First-principles data

When BiVO4 (Pbcn) is measured, the volume is 13.51 Å³/atom (diffraction). When bismuth orthovanadate (BiVO4) (Cmcm) is calculated with DFT (PBEsol), the atomic volume is 16.0 Å³/atom. We ran DFT (PBEsol) on VW4Si3 (I4/mcm) and found that its N(E) within ~0.4 eV of EF is 0.538 states/eV per atom. We ran DFT (r2SCAN) on YNi2Ga (P63/mmc) ((0001) biaxial strain, ε = -4.5%) and found that its unit-cell parameter a is 3.924 Å, its unit-cell parameter c is 9.318 Å, its crystal density is 7.375 g/cm^3, its average nearest-neighbor distance is 2.470 Å, its d_min(Ga–first shell) is 2.337 Å and its longest Ga–neighbour distance in the first coordination sphere is 2.337 Å. When Cu2TiSe2Te (Imm2) ((001) biaxial strain, ε = +1.5%) is calculated with DFT (PBEsol) (remark: doubtful: the gap is so narrow that the bands may be inverted), the harmonic mean of the directional hole effective masses is 0.454 m_e. When CsRb2CoO4 (I-4m2) is calculated with PBE0, the calculated bandgap energy is 1.85 eV. We ran DFT (LDA) on CrB-type niobium monoboride ((001) biaxial strain, ε = +2.25%) and found that its N(E) within ~0.2 eV of EF is 0.271 states/eV per atom and its Fermi velocity averaged over the Fermi surface is 5.518 10⁵ m/s. In experiments on unstrained P (A17, Cmce), the band gap is 0.3 eV. We ran TASK on elemental phosphorus (P) (R-3m) (+2.4% uniaxial deformation along [0001], cell otherwise fixed) and found that its calculated bandgap energy is 3.83 eV. When SrBi2TiO6 (R3) is calculated with DFT (PBEsol), the harmonic mean of the directional hole effective masses is 2.472 m_e. When silver vanadium trioxide (AgVO3) (R-3) is calculated with DFT (r2SCAN), the absorption edge at α = 10 μm⁻¹ is 1.948 eV, the reflectance (589 nm) is 38.03 %, the index of refraction at 589 nm is 3.912, the k at 589 nm is 1.061, the index of refraction at 193 nm is 2.023 and the k at 193 nm is 1.149. We ran DFT (r2SCAN) on Cs3AuGe4 (Pmmn) (remark: doubtful) and found that its harmonic mean of the directional hole effective masses is 0.480 m_e. We ran r²SCAN-L on C54 titanium digermanide (+1% uniaxial strain parallel to [100]) and found that its N(E) within ~0.2 eV of EF is 0.355 states/eV per atom. We ran DFT (r2SCAN) on MgPd5Zn2 (I4/mmm) and found that its bulk modulus K is 149 GPa. In experiments on V3Te4 (C2/m), the volume is 22.29 Å³/atom (diffraction). We ran DFT (PBEsol) on V3Te4 (C2/m) and found that its atomic volume is 21.1 Å³/atom. We ran DFT (LDA) on YTaN2O (Ima2) (remark: doubtful: it includes the strain energy of another functional's geometry) and found that its formation energy per atom is -2.30 eV atom⁻¹. We ran PET-MAD-S 1.6 (machine-learned potential) on Ga4AlP2As3 (Imm2) ((010) biaxial strain, ε = +2.4%) and found that its atomic volume is 22.6 Å³/atom. When H6SeSBr2 (R3m) ((0001) biaxial strain, ε = -0.5%) is calculated with HSE06+D3, the atomic volume is 16.5 Å³/atom. In the lab, Ti2Rh (phase not stated) at ambient pressure shows a band gap of 0 eV (a metal, no gap). We ran vdW-DF3-opt2 on Ti2Rh (I4/mmm) (2.5 GPa) and found that its calculated bandgap energy is 0.00 eV. We ran EAM (force field) on FePd2Ni (P2/m) and found that its atomic volume is 13.2 Å³/atom. We ran DFT (PBEsol) on H4CoO2Br2 (C2/m) and found that its magnetization M is 0.33 μB/atom. We ran PET-MAD-S 1.6 (machine-learned potential) on Al4N2PSb (Amm2) (remark: doubtful: it relaxed to a cell whose proportions differ from the given one's by over 8%) and found that its GH is 52.70 GPa, its Young's modulus E in the Hill approximation is 134.9 GPa, its polycrystalline Poisson's ratio ν (Hill average) is 0.280, its vL (polycrystal) is 6.787 km s⁻¹, its transverse sound velocity vt of the polycrystalline aggregate is 3.755 km s⁻¹ and its elastic-constant Debye temperature TD is 494.0 K. When ScFe2CoC (P4/mmm) is calculated with DFT (PBEsol) (remark: doubtful: the cell is unstable against strain in DFT), the bulk modulus K is 207 GPa. We ran r²SCAN+rVV10 on C4H8N10O8 (P-1) (+1.6% (010) biaxial strain, out-of-plane dimension fixed) and found that its calculated smallest direct gap is 2.936 eV. We ran DFT (PBEsol) on AlPt2Cu5 (C2/m) and found that its mean Pt-site bond distance (CN = 12) is 2.617 Å. We ran hybrid DFT (HSE06) on NiMn2NbO6 (P1) and found that its calculated bandgap energy is 2.74 eV.